As measured, Co3S4 (cubic thiospinel, Fd-3m) has a highest zone-centre phonon of 389 cm⁻¹ (film, Raman spectroscopy). At the MACE-MPA-0 (machine-learned potential) level, thiospinel tricobalt tetrasulfide (+2.25% biaxial strain in the (001) plane) (remark: without LO-TO splitting) shows a highest zone-center phonon frequency of 347 cm-1.
At the DFT-r2SCAN level, 2H-silver cobalt oxide (+2.25% biaxial strain in the (0001) plane, other dimensions held) (remark: without LO-TO splitting) shows a highest zone-center phonon frequency of 650 cm-1.
According to SevenNet-l3i5 (machine-learned potential), NbO5W in I4mm (remark: without LO-TO splitting) has a highest zone-center phonon frequency of 800 cm-1.
Experiment gives AlN (F-43m) a highest zone-centre phonon of 646 cm⁻¹ (film, infrared spectroscopic ellipsometry). At the PET-MAD-S 1.6 (machine-learned potential) level, aluminum nitride (AlN) in P63/mmc (+1.5% uniaxial strain along [11-20]) (remark: without LO-TO splitting) shows a highest zone-center phonon frequency of 780 cm-1.
At the PET-OMat-S (machine-learned potential) level, Ag2Na2SeTe in P4mm (remark: without LO-TO splitting) shows a highest zone-center phonon frequency of 154 cm-1.
According to DFT-PBE, Al2LaO6Y in Imm2 (remark: without LO-TO splitting) has a highest zone-center phonon frequency of 722 cm-1.
According to MACE-MPA-0 (machine-learned potential), AlGaSc2Se6 in R3 (remark: without LO-TO splitting) has a highest zone-center phonon frequency of 281 cm-1.
At the MACE-MPA-0 (machine-learned potential) level, KO6Pb2Sc in Amm2 (remark: without LO-TO splitting) shows a highest zone-center phonon frequency of 595 cm-1.
At the MACE-MPA-0 (machine-learned potential) level, TiSi in Cmmm (-1% biaxial strain in the (010) plane) (remark: without LO-TO splitting) shows a highest zone-center phonon frequency of 393 cm-1.
Measurements on unstrained InP (zinc blende (B3), F-43m) find a highest zone-centre phonon of 306.9 cm⁻¹ (confocal micro-Raman). At the DFT-PBEsol level, indium phosphide (InP) in P63mc (on the lattice of InAs) (remark: without LO-TO splitting) shows a highest zone-center phonon frequency of 282 cm-1.
At the DFT-PBEsol level, GaInLu2O6 in P-6m2 (remark: without LO-TO splitting) shows a highest zone-center phonon frequency of 683 cm-1.
At the MACE-MPA-0 (machine-learned potential) level, C2NbTi in P4/mmm (at 3 GPa) (remark: without LO-TO splitting) shows a highest zone-center phonon frequency of 578 cm-1.
In the lab, unstrained C (diamond, Fd-3m) shows a highest zone-centre phonon of 1332 cm⁻¹ (single crystal, Raman). At the CHGNet 0.3.0+D3(BJ) (machine-learned potential) level, C in Fd-3m (+3% biaxial strain in the (001) plane, other dimensions held) (remark: without LO-TO splitting) shows a highest zone-center phonon frequency of 1013 cm-1.
In the lab, ZrSiO4 (zircon, tetragonal, I41/amd) shows a highest zone-centre phonon of 1008 cm⁻¹ (Raman spectroscopy). At the DFT-PBEsol level, zirconium silicate (ZrSiO4) in F-43m (remark: without LO-TO splitting) shows a highest zone-center phonon frequency of 1045 cm-1.
At the RPBE+D3 level, B3InP4 in P-43m (remark: without LO-TO splitting) shows a highest zone-center phonon frequency of 642 cm-1.
According to DFT-PBEsol, normal spinel Mg2SnO4 in Fd-3m (at 10 GPa) (remark: without LO-TO splitting) has a highest zone-center phonon frequency of 755 cm-1.
According to PET-OMAD-S+D3(BJ) (machine-learned potential), mercury indium sulfide (HgIn2S4) in P-42m (remark: without LO-TO splitting) has a highest zone-center phonon frequency of 322 cm-1.
According to DFT-PBEsol, a two-dimensional crystal of phosphorus (P) (+1.6% uniaxial strain along a shortest lattice vector) (remark: without LO-TO splitting) has a highest zone-center phonon frequency of 455 cm-1.
At the DFT-PBEsol level, GaInO3 in R3c (remark: without LO-TO splitting) shows a highest zone-center phonon frequency of 626 cm-1.
When BaZrO3 (cubic perovskite, Pm-3m) at ambient pressure is measured, the highest zone-centre phonon is 516 cm⁻¹ (single crystal, infrared reflectivity with Kramers-Kronig analysis). According to DFT-r2SCAN, cubic barium zirconate (at 5 GPa) (remark: without LO-TO splitting) has a highest zone-center phonon frequency of 532 cm-1.
As measured, Se (P3121) has a highest zone-centre phonon of 233 cm⁻¹ (trigonal, vibrational spectroscopy). At the r2SCAN+D3(BJ) level, trigonal selenium (remark: without LO-TO splitting) shows a highest zone-center phonon frequency of 235 cm-1.
According to MACE-MPA-0 (machine-learned potential), AsLi2Mn2P in P4mm (remark: without LO-TO splitting) has a highest zone-center phonon frequency of 377 cm-1.
At the DFT-PBEsol level, HfSnTe4 in Imma (remark: without LO-TO splitting) shows a highest zone-center phonon frequency of 167 cm-1.
Experiment gives unstrained SiC (3-layer polytype, F-43m) a highest zone-centre phonon of 795 cm⁻¹ (Raman). At the DFT-PBEsol level, 2H-silicon carbide in P63mc (+1% biaxial strain in the (11-20) plane) (remark: without LO-TO splitting) shows a highest zone-center phonon frequency of 806 cm-1.